Simulation summary

Sr₆ZrO₈ in Fm3̄m, at 4 gigapascals by rigid-ion Morse (force field) → average volume per atom 16.9 Å3/atom
Ti3NiRh2 in P4/mmm, on the lattice of Ti3IrRh2 by HISS → calculated energy band gap 0.00 eV
ZnTiO₃ in Cmc2₁ by PBEsol+U (remark: doubtful) → electron effective mass m* 2.22 m_0
ordered Ge₀.₅Sn₀.₅S₀.₅Se₀.₅ in Cm by HSE (remark: doubtful: it relaxed to a cell whose proportions differ from the given one's by over 8%) → minimum optical phonon frequency ω_min at the Γ point (imaginary modes negative) 42.70 cm⁻¹
TiWN in P31m by HSE → electronic DOS in a window of about ±0.2 eV centered on the Fermi energy 0.298 states/eV per atom
M'-YTaO4 in P2/c, -1% biaxial strain in the (100) plane by r²SCAN → average volume per atom 12.1 Å3/atom [expt.: unstrained YTaO4 (P2/c): volume = 12.22 Å³/atom (diffraction)]
Rh₄Pt in I4/m, lattice fixed to that of Rh₄Ni by MACE-MPA-0 (machine-learned potential) → minimum optical phonon frequency ω_min at the Γ point (imaginary modes negative) 151.3 cm⁻¹
NiAlGe in F4̄3m, at 4 gigapascals by LDA (remark: without LO-TO splitting) → highest optical phonon frequency at Γ 307 cm⁻¹
TiV₂ in Fd3̄m by rMS-RPBEl → average volume per atom 15.0 Å3/atom
Ga2S2Se in I41md by GGA-PBEsol → formation energy per atom -0.65 eV atom⁻¹
Mg₇S₂Se₃Te₂ in R3m by GGA-PBEsol → harmonic average of the effective mass of holes over crystal directions 0.485 m_0
Sr2Bi2O7 in Imma, -0.5% biaxial strain in the (010) plane by r²SCAN → average volume per atom 15.1 Å3/atom